Computed values

formula & symmetry & measured & theory & result \\
\hline
In4Sn & C2/m & - & DFT-r2SCAN & average Bader charge of In 0.02 e; average Bader charge of Sn -0.08 e \\
TlAgBeF4 & P21/m & - & DFT-r2SCAN & energy offset between the first and second valence bands 0.00 eV \\
Cl6GdK3 & P2_1/c & - & r2SCAN+rVV10 & effective mass of holes along c* 4.4 m0; hole effective mass along b 17 m0; mh* along a 18 m0 \\
CaH2SnSr2 & Cmcm & - & DFT-HSE06 & calculated band-gap energy 0.71 eV \\
Cl6SrTiTl & Cc & - & r2SCAN+U+rVV10 & electron effective mass along [100] 4.9 m0; effective electron mass in the b direction 33 m0 \\
BTe2Ti6 & P-62m & - & DFT-r2SCAN & Re(ε) at 633 nm -1.2; optical dielectric constant (imaginary part, 633 nm) 22 \\
F6KRb2Rh & I4/m & - & r2SCAN shifted to the HSE06 gap & static refractive index n(0) 1.51; high-frequency dielectric constant 2.27; n at 589 nm 1.52; optical birefringence (λ → ∞) 0.002; optical anisotropy Δn (589 nm) 0.002; Abbe number (νd) 69 \\
HfTi2 & P-62m & - & DFT-r2SCAN & Bader volume averaged over Hf sites 24.2 Å3; Bader volume averaged over Ti sites 16.2 Å3 \\
Al7Cu2Mg3 & R-3m & - & DFT-r2SCAN & electric field gradient Vzz at Cu -1.79 ×10²¹ V/m²; asymmetry parameter of the electric field gradient at Cu 0.00; magnitude of CQ(Cu) 9.51 MHz; highest-frequency Cu NQR line 4.76 MHz \\
Bi2CuInSe5 & Cmc21 & - & r2SCAN+rVV10 shifted to the HSE06 gap & refractive index at 589 nm for light polarized along a 4.98; refractive index n along [010] at λ = 589 nm 4.72; refractive index for 589 nm light polarised parallel to the c-axis 4.64 \\
BaGe3Se4 & Pm & - & r2SCAN+rVV10 & m*_DOS (electrons) 0.53 m0; effective density of states in the conduction band at room temperature 9.7e+18 cm^-3; energy offset of the second conduction band from the first 0.59 eV; hole effective mass mp* 1.1 m0; density-of-states mass md* for holes 1.0 m0; effective DOS Nv (T = 300 K) 2.6e+19 cm^-3 \\
As3La8PtTe4 & R-3m & - & r2SCAN+rVV10 & μ_Pt 0.03 μ_B \\
Ba2BiAs2 & Immm & - & r2SCAN+rVV10 & Fermi-level density of states 0.36 per eV per atom \\
Bi2Pb3Te6 & R-3m & - & r2SCAN+rVV10 & 5s-projected electron count per Te site in the occupied bands 1.8; occupied Te 5s band center relative to the valence band maximum -10.77 eV; 5p-projected electron count per Te site in the occupied bands 4.4; occupied Te 5p band center relative to the valence band maximum -2.20 eV \\
Rh5Zn & Cmmm & - & DFT-r2SCAN & Fermi-level density of states 1.23 per eV per atom \\
CsF6RbW & P-31c & - & r2SCAN+U & energy above the convex hull 52 meV per atom; density 4.14 g cm⁻³ \\
Fe2IrSi & F-43m & - & DFT-r2SCAN & abs. cross section per particle volume (small sphere in water, 400–700 nm) 15 μm²/μm³; abs. cross section per particle volume (small sphere in water, 700–1350 nm) 4.7 μm²/μm³ \\
Ag4F7In & P-1 & - & DFT-r2SCAN & effective electron mass at 30° to the a direction 0.36 m0; electron effective mass at 14° from [10−1] 0.74 m0; electron effective mass m* along a direction tilted 14° from the reciprocal axis b* 0.82 m0 \\
Ba2Ga4Pd5 & Fmmm & - & DFT-r2SCAN & ε″ (interband, 0.5 eV) 81; ε″ (interband, 0.75 eV) 75; ε″ (interband, 1 eV) 44; ε″ (interband, 1.25 eV) 25; ε″ (interband, 1.5 eV) 16; ε″ (interband, 2 eV) 11 \\
PRbS4Sn & P2_1/m & - & DFT-HSE06 & calculated band-gap energy 2.43 eV \\
C15H10Br4N2 & P-1 & - & r2SCAN+rVV10 & energy above the convex hull 356 meV per atom; cohesive energy 4.89 eV atom⁻¹; density 2.27 g cm⁻³ \\
C20H13Cl2N3 & P-1 & - & DFT-HSE06 & calculated Eg (direct) 4.02 eV; calculated Eg^SOC 3.92 eV \\
NaSn2SbBr8 & P2/m & - & r2SCAN+rVV10 shifted to the HSE06 gap & calculated absorption onset energy minus bandgap 0.52 eV; photon energy at which the direct absorption coefficient reaches 10 μm⁻¹ 2.65 eV; direct optical absorption coefficient α at λ = 589 nm 0.00 per μm; theoretical maximum power conversion efficiency of a 0.5 μm thick solar cell from direct absorption 8.9 % \\
hexagonal BiNa3 & P6_3/mmc & BiNa3 (P63/mmc): band gap 0.36 eV (film, 1 layer, 5 K, scanning tunnelling spectroscopy) & DFT-r2SCAN & bandgap (r2SCAN, SOC not included) 0.31 eV \\